Calculated properties

Au1 Hf1 Zn1 in P-6m2 was studied in MS0, where its average volume per atom equals 17 A^3/atom.
F6 K1 Rh1 Sr1 in P312 (+0.5% biaxial strain in the (11-20) plane) was studied in DFT (r2SCAN), where its lowest ω_opt(Γ) (< 0 if imaginary) equals -56.84 cm⁻¹, its mean high-frequency relative permittivity equals 2.277 and its isotropically averaged refractive index n(λ → ∞) equals 1.509.
Hf1 Ni4 Si4 Ta1 in Cmmm was studied in DFT (PBEsol), where its average volume per atom equals 13 A^3/atom.
Within DFT (PBEsol), Cd1 Pb3 S2 Se2 in R3m (+3.6% shear strain between [11-20] and [1-100]) is found to have a lowest ω_opt(Γ) (< 0 if imaginary) of 38.93 cm⁻¹.
Within PET-OMat-S (machine-learned potential), Zr3IrGa5 in P-62m is found to have an average volume per atom of 18 A^3/atom.
RbCsZn2As2 in P-3m1 was studied in hybrid DFT (HSE06), where its highest Γ-point phonon frequency of the simulation cell equals 229.5 cm⁻¹.
Within DFT (r2SCAN), H2 Hf1 Se1 in R3m is found to have an orientationally averaged effective hole mass (harmonic average) of 0.780 m0.
Within DFT (PBEsol), F6 La1 Rh1 in R-3 (remark: doubtful) is found to have an electron effective mass of 1.59 m0.
Within r2SCAN+D3(BJ), Mo1 S4 Ti1 in R3m is found to have a cell parameter a of 3.244 Å, a c-axis lattice parameter of 36.21 Å, a volumetric mass density of 4.106 g/cm³, a mean nearest-neighbour (NN) spacing of 2.412 Å, a minimum first-shell distance around Mo of 2.416 Å and a longest center-to-vertex distance in the Mo coordination polyhedron of 2.417 Å.
Within r2SCAN+D3(BJ), Cd1 Li2 Se4 Si1 in I-4 is found to have an average volume per atom of 24 A^3/atom.
Within rVV10, Ge3 S3 Se1 Te2 in P31m (on the lattice of Hf3S3SeTe2) is found to have a near-Fermi-level density of states (DOS, window half-width ≈ 0.2 eV) of 0.734 states/eV per atom.
Within hybrid DFT (HSE06), Al3 Zr1 in P4/mmm (on the lattice of Mg3Zr) is found to have a theoretical electronic band gap of 0.0 eV. When unstrained Al3 Zr1 (tetragonal, I4/mmm) is measured, the band gap is 0 eV (a metal, no gap).
Within hybrid DFT (HSE06), Ag1 B1 Zn2 in R3m is found to have a theoretical electronic band gap of 0.0 eV.
Within DFT (PBEsol), ordered Hf0.75Zr0.25O2 in Pm is found to have an incompressibility of 253 GPa.
Within PBEsol+DMFT, Br1 Cl1 Cu1 in P21/m is found to have a largest paramagnetic-state d-shell local moment at long times of 0.028 μB, a highest instantaneous on-site magnetic moment of the d electrons of 0.357 μB and a m*/m_band of 1.009.
Within DFT (PBEsol), ordered Hg0.5Zn0.5Se0.375S0.625 in P1 is found to have an average volume per atom of 23 A^3/atom.
Within HSE06+D3, At4 Ca4 Cl3 F1 in I-42m is found to have an average volume per atom of 31 A^3/atom.
Al1 Ca1 N3 Sr2 in P4/mmm was studied in DFT (r2SCAN), where its formation energy per atom equals -0.8 eV atom⁻¹.
Within MACE-MPA-0 (machine-learned potential), cubic Laves phase NbCo2 (+3% biaxial strain in the (001) plane) is found to have an average volume per atom of 13 A^3/atom. Experiment gives unstrained NbCo2 (Fd-3m) a volume of 12.95 Å³/atom (diffraction).
Within DFT (PBEsol), Ga2 O1 Ti6 in Fm-3m (remark: doubtful: the gap is so narrow that the bands may be crossed or inverted) is found to have a theoretical electronic band gap of 0.0 eV.
Within DFT (r2SCAN), Ra2ZnTeO6 in Fm-3m is found to have a cell parameter a of 8.279 Å, a volumetric mass density of 8.673 g/cm³ and a mean nearest-neighbour (NN) spacing of 2.173 Å.
Within DFT (r2SCAN), Br2 Cl4 Mo1 Rb2 in I4/mmm (on the lattice of Cs2MoCl4Br2) (remark: without LO-TO splitting) is found to have an ω_max(Γ) of 318 cm⁻¹.
Cd1 Pb2 Sn1 Te4 in P4mm was studied in WC, where its theoretical electronic band gap equals 0.0 eV.
O4 Sc1 Y1 in Cm (at 6 GPa) was studied in hybrid DFT (HSE06), where its longest center-to-vertex distance in the Y coordination polyhedron equals 2.344 Å and its relative volume change equals -3.211 %.
MoCuAl4 in R-3m was studied in DFT (PBEsol), where its average volume per atom equals 17 A^3/atom.
Mo1 Si2 Ti3 in Fmm2 (+2% uniaxial strain along [010], other dimensions held) was studied in DFT (r2SCAN), where its lowest ω_opt(Γ) (< 0 if imaginary) equals 162.8 cm⁻¹.
Within DFT (PBEsol), Ni3Sn-type Ti3In is found to have an average volume per atom of 17 A^3/atom.
Within hybrid DFT (HSE06), Mg1 Rh5 in P-62m (+2% biaxial strain in the (0001) plane) is found to have an average volume per atom of 14 A^3/atom.
Within PET-OMAD-S (machine-learned potential), Cu1 Na2 P1 S4 in I-4 is found to have a lowest ω_opt(Γ) (< 0 if imaginary) of 54.79 cm⁻¹.
ordered Al0.5In0.5P in Cm was studied in PET-OMAD-S (machine-learned potential), where its incompressibility equals 74 GPa.
Within rVV10, AgHS in Aem2 (-1.5% biaxial strain in the (100) plane) is found to have a lowest ω_opt(Γ) (< 0 if imaginary) of 48.68 cm⁻¹.
ordered BiSBr0.5Cl0.5 in Pmm2 was studied in rVV10, where its average volume per atom equals 30 A^3/atom.